Computed values

TiNbRu2(110) slab (P4/mmm), 4.4 Å slab
functional: DFT-PBEsol
work function Φ: 4.10 eV

MoCr2Si6(001) slab (C222), 6.4 Å slab
functional: DFT-PBE
remark: doubtful
work function Φ: 4.35 eV

TiVGe4 (F222), (110) surface, 4.2 Å film
functional: DFT-PBEsol
work function Φ: 4.54 eV

rock-salt hafnium nitride(001) slab (Fm-3m), 13.6 Å slab
functional: DFT-PBEsol
work function Φ: 2.41 eV
experimental value: HfN (Fm-3m): work function 3.7 eV

Hf2SiSn (P21/m), (010) surface, 5.9 Å film
functional: DFT-PBE
work function Φ: 4.04 eV

FeNiB2 (Pmn21), (100) surface, 9.2 Å film
functional: DFT-PBE
remark: doubtful
work function Φ: 5.08 eV

L12 MgAg3(111) slab, 4.7 Å slab
functional: DFT (LDA)
work function Φ: 4.72 eV

thorium diantimonide (ThSb2) (P4/nmm), (100)-oriented surface, 10.9 Å slab
functional: r2SCAN+rVV10
work function Φ: 4.22 eV

CoNiSi4 (I41/amd), (110) surface, 3.8 Å film
functional: DFT-PBEsol
work function Φ: 4.73 eV

hafnium silicon telluride (HfSiTe) (P4/nmm), (100)-oriented surface, 9.1 Å slab
functional: DFT-PBE
work function Φ: 4.21 eV

Hf2NbN3(001) slab (Immm), 14.2 Å slab
functional: DFT-PBEsol
work function Φ: 3.60 eV

LiLaSb2(100) slab (P4/nmm), 4.3 Å slab
functional: DFT-PBEsol
work function Φ: 3.88 eV

B2 CoFe(110) slab (Pm-3m), 7.9 Å slab
functional: DFT-PBEsol
work function Φ: 4.98 eV

Co5Ge2Si3 (C2/m), (100) surface, 12.0 Å film
functional: DFT-PBEsol
work function Φ: 4.73 eV

BiTaSe4 (Cm), sheet, 1 layer
functional: PBE+D3(BJ)
work function Φ: 5.49 eV

cubic vanadium carbide(001) slab, 10.3 Å slab
functional: DFT-PBEsol
work function Φ: 4.30 eV
experimental value: VC (Fm-3m): work function 3.85 eV (298 K)

W6C5(010) slab (C2/m), 4.6 Å slab
functional: DFT-PBE
work function Φ: 4.87 eV

NbMoS4 (C2/m), sheet, 1 layer
functional: DFT (LDA)
work function Φ: 6.25 eV

FeCo2(11-20) slab (P-3m1), 6.2 Å slab
functional: DFT-PBEsol
work function Φ: 4.42 eV

VCoSi(110) slab (F-43m), 15.3 Å slab
functional: DFT (LDA)
work function Φ: 4.70 eV

HfTaO4(101) slab (P4/mmm), 5.8 Å slab
functional: PW91
work function Φ: 3.02 eV

rutile vanadium dioxide(100) slab, 9.2 Å slab
functional: DFT-PBE
work function Φ: 5.75 eV
experimental value: VO2 (P21/c): work function 4.81 eV

HfZr2TaS8 (P2), 2D form, number of layers: 1
functional: r2SCAN+D3(BJ)
work function Φ: 5.31 eV

face-centered cubic iridium(110) slab, 5.5 Å slab
functional: DFT-PBE
work function Φ: 5.04 eV
experimental value: work function 5.42 eV (fcc, single crystal, (110) face, field emission retarding potential)

HfZrZn, (110) thin film, approximately 9 Å thick
functional: DFT-PBEsol
work function Φ: 4.18 eV

2H-tantalum disulfide, 2D form, layer count 3
functional: r2SCAN+rVV10
work function Φ: 6.12 eV
experimental value: TaS2 (P63/mmc): work function 5.6 eV

Si2CGe(11-20) slab (R3m), 6.9 Å slab
functional: DFT-r2SCAN
work function Φ: 4.60 eV

HfTiSe4 (C2/m), sheet, 2 layers
functional: DFT (LDA)
work function Φ: 5.60 eV

FeCo3(11-20) slab (P-6m2), 6.1 Å slab
functional: DFT-PBEsol
work function Φ: 4.46 eV

Nb2CS2, 2D form
functional: vdW-DF-cx
work function Φ: 5.58 eV

silver (Ag) (R-3m), (11-20)-oriented surface, 4.3 Å slab
functional: DFT-PBEsol
remark: doubtful
work function Φ: 4.42 eV
experimental value: Ag (phase not stated): work function 4.26 eV (relatively uncertain value, photoemission)

tetragonal iron(II) telluride (P4/nmm), 2D form, layer count 4
functional: DFT-PBEsol
work function Φ: 4.31 eV
experimental value: FeTe (P4/nmm): work function 4.43 eV (film, 10 layers, (001) face, UPS)